crystal, space group, system, experiment, method, remark, result
Ta2O5, Cmmm, -, Ta2O5 (phase not stated): density = 8.2 g/cm³ (given as specific gravity), LDA, -, unit-cell parameter a 3.817 Å; b 12.92 Å; c 3.842 Å; ρ_calc 7.743 g/cm3; mean nearest-neighbor separation 1.924 Å; smallest interatomic separation 1.893 Å
4H-carborundum(10-10) surface, -, "film thickness: 5.4 Å, termination: H", -, GGA-PBE, -, film thickness t between the outermost non-hydrogen atom centers 4.434 Å; closest contact distance among atoms other than hydrogen 1.883 Å
Re4As6S3, R3m, "vanadium at the Re position (next to 3 As, 3 Re and 3 S), 1 out of 8", -, GGA-PBEsol, -, substitution energy E_sub -0.1 eV
ordered In0.2Al0.8Sb(100) surface, Imm2, 8.9 Å thick film, -, vdW-DF-cx, doubtful: it includes the strain energy of another functional's geometry, surface formation energy 0.7 J/m^2
Mo3TlTe3, P63/m, "neutral Te-on-Tl antisite, 28-atom cell, from the pure elements", -, PET-OMat-S (machine-learned potential), -, E_f 1.9 eV
MoGeC2(11-20) surface, P3m1, 4.8 Å thick film, -, PET-OMat-S (machine-learned potential), -, surface formation energy 1.6 J/m^2
Na5ReO6, C2/m, -, volume = 10.83 Å³/atom (diffraction), SevenNet-0 (machine-learned potential), -, V/N 12 Å^3/atom
caesium iodide (CsI), Fm-3m, "(001)-oriented surface, 3.8 Å thick film", CsI (Pm-3m): electron affinity = 0.1 eV, r²SCAN, -, EA 0.9 eV
ordered CsGaBr1.5Cl1.5(110) surface, Fmm2, 7.5 Å thick film, -, HSE, -, calculated smallest direct gap 3.659 eV
digallium tetrachloride (GaCl2), Pnna, "(001)-oriented surface, 9.5 Å thick film", -, GGA-PBE, -, ionization energy 6.9 eV
Ti2GeO6, C2, -, -, GGA-PBEsol, -, avg. distance from Ge to its 4 NNs 1.749 Å; avg. distance from Ti to its 4 NNs 1.809 Å
Ga2AlP3, P3m1, -, -, GGA-PBEsol, -, unit-cell parameter a 3.852 Å; c 9.431 Å
B4AlAs5, Imm2, -, -, GGA-PBE, -, heat of formation 0.0 eV per atom
BaSrHfSnO6, P2/m, -, -, GGA-PBEsol, -, V/N 14 Å^3/atom
Sr3HfTi2O9, Cmmm, -, -, GGA-PBE, -, calculated largest gap near EF 2.180 eV; calculated energy of the lowest unoccupied state relative to the highest occupied state 2.180 eV
CuAl2S4, R3m, "2D sheet, 1L", -, PBE+D3(BJ), -, mean density of states in a window of roughly ±0.2 eV centred on EF 0.351 states/eV per atom
ordered YSc0.5In0.5N2, Cm, -, -, GGA-PBE, -, V/N 14 Å^3/atom
Ga3AlP4, P-4m2, "C substituting for P (next to 4 Ga), 1 in 16", -, LDA, doubtful: it includes the strain energy of another functional's geometry, substitution energy E_sub 3.0 eV
ordered Cd0.5Hg0.5S(100) surface, Pca21, 10.8 Å thick film, -, r²SCAN, -, surface formation energy 0.3 J/m^2
FeB-type hafnium monosilicide(100) surface, Pnma, 13.8 Å thick film, -, GGA-PBEsol, doubtful: it includes the strain energy of another functional's geometry, surface formation energy 2.8 J/m^2
Mg3ZnCd2Te6(010) surface, Cm, 6.8 Å thick film, -, GGA-PBEsol, -, surface formation energy 0.3 J/m^2
Sc3RuC4, Immm, "(100) surface, 6.6 Å film", -, r²SCAN, -, mean density of states in a window of roughly ±0.2 eV centred on EF 0.649 states/eV per atom
Pd3Zn, P63/mmc, -, -, LDA, doubtful, mean density of states in a window of roughly ±0.4 eV centred on EF 0.834 states/eV per atom
L12 Fe3Ni, Pm-3m, "(111) surface, 4.0 Å film", -, GGA-PBEsol, -, mean nearest-neighbor separation 2.455 Å; slab thickness d between the centres of the outermost atoms 2.109 Å; smallest interatomic separation 2.454 Å
SnZrS2Se2, -, sheet, -, LDA, doubtful, work function 6.4 eV
SnBiSbTe4, -, 2D sheet, -, HSE, doubtful, EA 4.3 eV
chalcopyrite zinc tin diarsenide(110) surface, I-42d, 4.1 Å thick film, "bulk ZnSnAs2 (I-42d): band gap = 0.7 eV (polycrystal, thermal gap from Arrhenius slope of high-temperature conductivity)", WC, -, calculated smallest direct gap 1.219 eV
indium metal (In), -, "film, in (111) orientation,, roughly 10 angstroms thick", -, r²SCAN, doubtful, mean density of states in a window of roughly ±0.2 eV centred on EF 0.377 states/eV per atom
SnGeSi4(010) surface, Imm2, "film thickness: 18.0 Å, termination: H", -, PET-MAD-S 1.6 (machine-learned potential), -, surface energy γ relative to the bulk crystal and gas-phase H2 0.255 J/m^2
Pt3NiGeSi3, Pm, "neutral H interstitial, 32-atom cell", -, vdW-DF-cx, -, mean density of states in a window of roughly ±0.4 eV centred on EF 0.293 states/eV per atom
ordered BiSbSe1.5Te1.5, C2/m, "2D sheet, 1L", -, PBE+D3(BJ), -, heat of formation -0.2 eV per atom
HfMoN2, P-6m2, "neutral V_Mo defect, 32-atom simulation cell, with respect to the elemental phases", -, r²SCAN, -, E_f -0.3 eV